DFT results

SnGeSiN4 (Pm), [010], [001] shear strain component = +5.4% by PET-OMat-S (machine-learned potential) → energy relative to the unstrained structure 5.318 meV per atom, shearing stress 2.533 GPa
LiMn2Ge3O9 (P-1) by PBE+U → a 6.613 Å, unit-cell edge length b 7.834 Å, lattice parameter c 7.933 Å
Bi2RuFeO6 (R3), +3% biaxial strain in the (0001) plane, other dimensions held by DFT-PBEsol (remark: doubtful) → density of states at the Fermi level 0.669 states/eV per atom, spin polarization ratio near the Fermi energy 31.06 %
GeSb2Se4, free-standing 2D crystal by DFT-PBEsol (remark: doubtful: the gap is so narrow that the bands may be crossed or inverted) → calculated direct band gap 0.371 eV
GaInZr2N4 (Cmmm) by PET-OMat-S (machine-learned potential) → bulk elastic modulus 178 GPa
MgCd2S3 (Imm2) by PBE0@PBE → calculated direct band gap 3.448 eV
CdZnTe2 (P3m1), -0.8% (0001) biaxial strain by bond-order (force field) → energy relative to the unstrained structure 0.611 meV per atom, mean in-plane stress (negative in compression) -0.502 GPa
CsYCdN2 (P-4m2) by DFT-PBEsol (remark: doubtful: the gap is so narrow that the bands may be inverted) → directional harmonic mean hole mass ⟨1/mh*⟩⁻¹ 1.596 m0
Pb3Si3N8 (R3), on the lattice of Ge3Si3N8 by HSE06@PBE → calculated band gap 2.27 eV
WPN3 (Amm2) by DFT-PBEsol (remark: doubtful) → mean density of states in a window of roughly ±0.2 eV centred on EF 0.117 states/eV per atom
TaNbO5 (I4mm) by DFT-PBEsol → calculated direct band gap 1.230 eV
Sr2HfTaO6 (P4/mmm), [001], [110] shear strain component = +2.25% by DFT-PBE → mean distance to the closest neighbouring atom 2.208 Å, shortest O–X distance (X in the first shell) 2.025 Å, maximum first-shell bond length around oxygen 2.087 Å
CuAu-ordered GaInP2 (P-4m2) by GFN1-xTB (tight binding) (remark: without LO-TO splitting) → highest-frequency Γ mode without LO–TO splitting 334 cm^-1; vs observed: GaInP2 (alloy, F-43m): highest zone-centre phonon = 372 cm⁻¹ (infrared transmission)
AgAlSSe (R3m) by DFT-PBE (remark: without LO-TO splitting) → highest-frequency Γ mode without LO–TO splitting 508 cm^-1
hexagonal boron nitride, +2% (0001) biaxial strain by rev-vdW-DF2 → average volume per atom 9.3 Å3/atom; vs observed: unstrained BN (P63/mmc): volume = 9.04 Å³/atom (diffraction)
TaCu (C2/m) by ADP (force field) (remark: doubtful: it relaxed to a cell whose proportions differ from the given one's by over 8%) → lowest zone-centre optic mode frequency (negative when imaginary) -37.13 cm^-1
TaHfCN (R3m) by LAK → average volume per atom 11.7 Å3/atom
KLaFeTaO6 (F-43m) by DFT-PBEsol (remark: doubtful: the cells may be in different spin or electronic states, so their differences needn't come from the stated change) → mean density of states in a window of roughly ±0.2 eV centred on EF 0.235 states/eV per atom, spin polarization ratio near the Fermi energy 7.12 %, largest single-site spin moment (m_max) 3.789 Bohr magnetons
HfS2 (I-42d) by PBE+D3(BJ) → average volume per atom 27.2 Å3/atom
β′-AgZn by MACE-MPA-0 (machine-learned potential) → G_VRH 19.88 GPa, modulus of elasticity (Hill average) 55.44 GPa, stiffness matrix element C11 93.00 GPa, stiffness matrix element C12 84.51 GPa, stiffness matrix element C44 47.83 GPa, Hill-averaged Poisson ratio 0.394; vs observed: C11 = 101.9 GPa (ultrasonic pulse-echo data of Matsuo 1980), C44 = 54.8 GPa (ultrasonic pulse-echo data of Matsuo 1980)
rock-salt NaBr (Fm-3m), +4.5% biaxial strain in the (001) plane, other dimensions held by PET-OMat-S (machine-learned potential) → energy relative to the unstrained structure 13.49 meV per atom, mean in-plane stress (negative in compression) 1.540 GPa
InGa3TeSe3 (P3m1), [1-100], [11-20] shear strain component = +2.4% by PBE+D3(BJ) → mean distance to the closest neighbouring atom 2.537 Å, shortest Te–X distance (X in the first shell) 2.630 Å, maximum first-shell bond length around tellurium 2.638 Å
TiNbSi4 (P21/m) by WC → mean density of states in a window of roughly ±0.4 eV centred on EF 0.434 states/eV per atom
SiGe (P3m1), -1.5% (11-20) biaxial strain by GFN1-xTB (tight binding) → energy relative to the unstrained structure 4.959 meV per atom, mean in-plane stress (negative in compression) -2.292 GPa
HfGeSi2O8 (I-4m2) by DFT-PBE (remark: without LO-TO splitting) → highest-frequency Γ mode without LO–TO splitting 1038 cm^-1
Mo2SSe3, free-standing 2D crystal, both in-plane lattice constants changed by +1.5% by DFT-PBEsol → lowest zone-centre optic mode frequency (negative when imaginary) 112.0 cm^-1
Cd2MgSe3 (P3m1), +3% strain applied along the [1-100] axis by DFT-PBEsol → calculated direct band gap 0.852 eV
PbSbAsO6 (P312), +1% (0001) biaxial strain by GLLB-SC → calculated direct band gap 3.521 eV
WMoTe4 (P-3m1) by AM05 (remark: doubtful: it includes the strain energy of another functional's geometry) → heat of formation -0.14 eV per atom
In2SeS (R3m), +0.75% biaxial strain in the (0001) plane by PBE+D3(BJ) (remark: without LO-TO splitting) → highest-frequency Γ mode without LO–TO splitting 256 cm^-1
CoPtNi (Imm2), +1.5% strain applied along the [100] axis by DFT-PBEsol → calculated band gap 0.00 eV
GaP (R-3m) by LAK → average volume per atom 21.2 Å3/atom; vs observed: GaP (F-43m): volume = 20.24 Å³/atom (diffraction)